DFT results

With PBEsol, we obtain for BiHg2La [P4/mmm] a volume per atom of 26.8 Å³/atom.
Calculations on Ta2Ru6B [Fm-3m] with r2SCAN yield a volume per atom of 13.7 Å³/atom.
With HSE06, we obtain for CsTaN2 [I-42d] a volume per atom of 21.3 Å³/atom.
Calculations on Cu2PtSc [Pmmn] with r2SCAN yield a volume per atom of 14.6 Å³/atom.
With HSE06, we obtain for Be2CaAs2 [P-3m1] a volume per atom of 17.6 Å³/atom.
With r2SCAN, we obtain for BaNiOsO6 [P312] a volume per atom of 14.6 Å³/atom.
Calculations on YSrLiS3 [C2/m] with r2SCAN yield a volume per atom of 22.6 Å³/atom.
Calculations on Zr4SrO9 [P4/n] with HSE06 yield a volume per atom of 12.4 Å³/atom.
Calculations on TlPd2Sc2 [Cmmm] with r2SCAN yield a volume per atom of 19.8 Å³/atom.
In experiments on WLu2O6 (P2/c), the volume is 11.96 Å³/atom (300 K, diffraction). With HSE06, we obtain for WLu2O6 [P42/mnm] a volume per atom of 13.0 Å³/atom.
With PBEsol, we obtain for ZnTi2Ge3 [Amm2] a volume per atom of 15.3 Å³/atom.
With r2SCAN, we obtain for CaSb3O7 [Pc] (no spin) a volume per atom of 14.8 Å³/atom.